DFT results

We ran hybrid DFT (HSE06) on CaSe in P6_3/mmc and found that its calculated direct gap Eg^dir is 3.49 eV and its calculated band gap with SOC is 2.72 eV. Measurements on CaSe (Fm-3m) find a smallest direct gap of 4.9 eV (at an unstated temperature). Measurements on CaSe (phase not stated) find a band gap of 3.85 eV (2 K, indirect, X-Γ).
When BAs3N in P1 is calculated with hybrid DFT (HSE06), the calculated direct gap Eg^dir is 2.03 eV and the calculated band gap with SOC is 2.02 eV.
We ran hybrid DFT (HSE06) on KLaMnWO6 in P21 and found that its calculated direct gap Eg^dir is 3.46 eV, its density is 6.53 g/cm³ and its E_compound − E_competing phases is 6 meV/atom.
When Ge7Si in P-43m is calculated with r2SCAN+rVV10, the calculated direct gap Eg^dir is 0.80 eV.
We ran r2SCAN+rVV10 on RhSc3S6 in Fdd2 and found that its calculated direct gap Eg^dir is 1.00 eV.
We ran hybrid DFT (HSE06) on ZnPbF6 in R-3 and found that its calculated direct gap Eg^dir is 4.13 eV and its calculated band gap with SOC is 4.14 eV.
We ran hybrid DFT (HSE06) on LuGdRb2O4 in P2/m and found that its calculated direct gap Eg^dir is 4.94 eV and its calculated band gap with SOC is 4.77 eV.
We ran hybrid DFT (HSE06) on ordered InSb0.25P0.75 in P-43m and found that its calculated direct gap Eg^dir is 0.67 eV.
When Ca3Cu4WO8 in R-3m is calculated with hybrid DFT (HSE06), the calculated direct gap Eg^dir is 2.35 eV, the calculated band gap with SOC is 2.16 eV, the density is 4.91 g/cm³ and the E_compound − E_competing phases is 84 meV/atom.
When R-Nb2O5 is calculated with hybrid DFT (HSE06), the calculated direct gap Eg^dir is 4.54 eV, the density is 4.53 g/cm³ and the E_compound − E_competing phases is -74 meV/atom. When Nb2O5 (orthorhombic, Pbam) is measured, the band gap is 3.5 eV. When Nb2O5 (phase not stated) is measured, the density is 4.6 g/cm³ (given as specific gravity).
When BiKSe2 in R-3m is calculated with DFT (r2SCAN), the calculated direct gap Eg^dir is 1.81 eV. When BiKSe2 (alloy, Fm-3m) is measured, the band gap is 0.84 eV (diffuse reflectance).
We ran hybrid DFT (HSE06) on Cd2HgTe2Se in Cmc2_1 and found that its calculated direct gap Eg^dir is 1.01 eV and its calculated band gap with SOC is 0.78 eV.
When Nb4Sc4F27 in P-1 is calculated with hybrid DFT (HSE06), the calculated direct gap Eg^dir is 0.63 eV.
When kesterite ZnAg2SiS4 is calculated with hybrid DFT (HSE06), the calculated direct gap Eg^dir is 2.98 eV and the calculated band gap with SOC is 2.82 eV. Measurements on ZnAg2SiS4 (Pc) find an optical gap of 3.28 eV (at an unstated temperature, by diffuse reflectance spectroscopy). Measurements on ZnAg2SiS4 (Pc) find an optical gap of 3.28 eV.
We ran hybrid DFT (HSE06) on VLiK2Se4 in Fddd and found that its calculated direct gap Eg^dir is 2.03 eV and its calculated band gap with SOC is 2.01 eV.
We ran DFT (r2SCAN) on ThCN in C2/m and found that its calculated direct gap Eg^dir is 2.14 eV.
We ran hybrid DFT (HSE06) on B3C2N3 in Cm (ISPIN = 1) and found that its calculated direct gap Eg^dir is 2.70 eV and its density is 1.88 g/cm³.
We ran hybrid DFT (HSE06) on TaLa3S7 in P6_3 and found that its calculated direct gap Eg^dir is 2.40 eV.
When InAlP2 in Pmc21 is calculated with hybrid DFT (HSE06), the calculated direct gap Eg^dir is 2.42 eV. Measurements on Al0.5In0.5P (alloy, F-43m) find a smallest direct gap of 2.61 eV (film, 6e+17 carriers per cm³, p-type cladding layer in laser structure, photoreflectance).
When Sc3AlC3 in Pnma is calculated with hybrid DFT (HSE06), the calculated direct gap Eg^dir is 0.65 eV.
When ZnCdAsI in Pna2_1 is calculated with hybrid DFT (HSE06), the calculated direct gap Eg^dir is 1.95 eV and the calculated band gap with SOC is 1.80 eV.
We ran hybrid DFT (HSE06) on GaAl3O6 in R3 and found that its calculated direct gap Eg^dir is 6.91 eV and its calculated band gap with SOC is 6.83 eV. Experiment gives GaAl3O6 (alloy, R-3c) a band gap of 7.88 eV (film, XPS energy-loss onset).
When DyZnAsO in P63mc is calculated with hybrid DFT (HSE06) (remark: 4f levels left out), the calculated direct gap Eg^dir is 1.99 eV and the calculated band gap with SOC is 1.85 eV.
We ran hybrid DFT (HSE06) on Rh2Te3O9 in Pnma and found that its calculated direct gap Eg^dir is 2.86 eV.